Calculated properties

Calculations on HfSe$_{2}$I$_{2}$ (space group C2/m, monoclinic) with HSE06 yield a calculated energy band gap of 2.28 eV.
With HSE06, we obtain for HgCuAgGeS$_{4}$ (space group I$\bar{4}$, tetragonal) a calculated energy band gap of 1.31 eV.
With HSE06, we obtain for Ge3As2Te6 (space group R-3m) a calculated energy band gap of 0.32 eV.
With HSE06, we obtain for In$_{3}$BiTe$_{2}$ (space group I4/mmm, tetragonal) a calculated energy band gap of 0.00 eV.
Calculations on Ag16CdB15Se32 (space group I-4) with r2SCANh yield a calculated energy band gap of 0.00 eV.
Calculations on PtZr$_{3}$C (space group Cmcm, orthorhombic) with HSE06 yield a calculated energy band gap of 0.00 eV.
Calculations on YMnO3 (space group P63cm) with r2SCAN yield a calculated energy band gap of 0.99 eV. Experimentally, it has an optical gap of 1.35 eV (powder, absorption edge).
Calculations on n = 3 Ruddlesden–Popper Ti$_{3}$Sr$_{4}$O$_{10}$ with HSE06 yield a calculated energy band gap of 3.36 eV. As measured, Ti3Sr4O10 (I4/mmm) has a band gap of 3.39 eV (film, 49.3 nm, in the basal plane, ellipsometry and reflectivity).
With DD-r2SCANH with spin-orbit coupling, we obtain for marcasite-type ruthenium diarsenide a calculated energy band gap of 0.80 eV. Experimentally, RuAs2 (Pnnm) has an optical gap of 0.8 eV (300 K, direct, approximate).
Calculations on Hf$_{4}$BaSe$_{8}$ (space group R$\bar{3}$m, rhombohedral) with r2SCAN yield a calculated energy band gap of 0.00 eV.
With HSE06, we obtain for eitelite Na$_{2}$MgC$_{2}$O$_{6}$ a calculated energy band gap of 6.58 eV.
Calculations on ScZrP2 (space group R-3m) with r2SCAN yield a calculated energy band gap of 0.00 eV.
With an optimally tuned hybrid with spin-orbit coupling, we obtain for PtGeSe (space group Pca2$_{1}$, orthorhombic) a calculated energy band gap of 0.76 eV.
Calculations on lanthanum aluminum germanide (space group I4$_{1}$md, tetragonal) with r2SCAN+rVV10 yield a calculated energy band gap of 0.00 eV. Experiment gives it a band gap of 0 eV (body-centred tetragonal, LaPtSi type, metallic, no gap).
With HSE06, we obtain for Ba3Lu2O6 (space group I4/mmm) a calculated energy band gap of 3.89 eV.
Calculations on Bi$_{11}$SbF$_{36}$ (space group C2, monoclinic) with r2SCAN0 yield a calculated energy band gap of 7.48 eV.
Calculations on ordered Sr$_{0.5}$Ca$_{0.5}$O$_{2}$ (space group C2/m, monoclinic) with DD-RSH-CAM with spin-orbit coupling yield a calculated energy band gap of 7.00 eV.
With HSE06, we obtain for Ruddlesden-Popper Zn$_{2}$K$_{3}$F$_{7}$ a calculated energy band gap of 6.56 eV.
Calculations on AuLaTe$_{2}$ (space group Pbcm, orthorhombic) with r2SCAN yield a calculated energy band gap of 1.04 eV.
Calculations on Al$_{14}$Ca$_{13}$ (space group C2/m, monoclinic) with r2SCAN yield a calculated energy band gap of 0.00 eV.
Calculations on ordered ZnTe$_{0.8}$Se$_{0.2}$ (space group P3m1, trigonal) with G0W0 with spin-orbit coupling yield a calculated energy band gap of 1.50 eV.
Calculations on ordered CuGaTe$_{1.5}$S$_{0.5}$ (space group C2, monoclinic) with HSE06 yield a calculated energy band gap of 1.48 eV.
Calculations on rhombohedral perovskite AlBiO$_{3}$ with HSE06 yield a calculated energy band gap of 4.22 eV.
Calculations on Sc3Hf2Sb3 (space group P63/mcm) with r2SCAN yield a calculated energy band gap of 0.00 eV.
With HSE06, we obtain for tetragonal thallium indium diselenide a calculated energy band gap of 0.12 eV. Experiment gives it a band gap of 1.22 eV (single crystal, 300 K, indirect).
Calculations on W$_{7}$RhS$_{16}$ (space group Amm2, orthorhombic) with rev-vdW-DF2 yield a calculated energy band gap of 0.00 eV.
Calculations on Mg4TeSe3 (space group R3m) with HSE06 yield a calculated energy band gap of 2.46 eV.
Calculations on Sc$_{4}$SiTe$_{3}$ (space group P2/c, monoclinic) with HSE06 yield a calculated energy band gap of 0.00 eV.
Calculations on Sn$_{3}$Ti$_{16}$FeO$_{40}$ (space group P1, triclinic) with HSE06 yield a calculated energy band gap of 1.82 eV.
With r2SCAN+rVV10, we obtain for yttrium(III) nitrate (space group P2$_{1}$/c, monoclinic) a calculated energy band gap of 3.91 eV.
With DD-RSH-CAM with spin-orbit coupling, we obtain for CdK$_{4}$As$_{2}$ (space group R$\bar{3}$m, rhombohedral) a calculated energy band gap of 1.83 eV.
With HSE06, we obtain for La$_{2}$C$_{3}$N$_{6}$ (space group C2/c, monoclinic) a calculated energy band gap of 3.96 eV.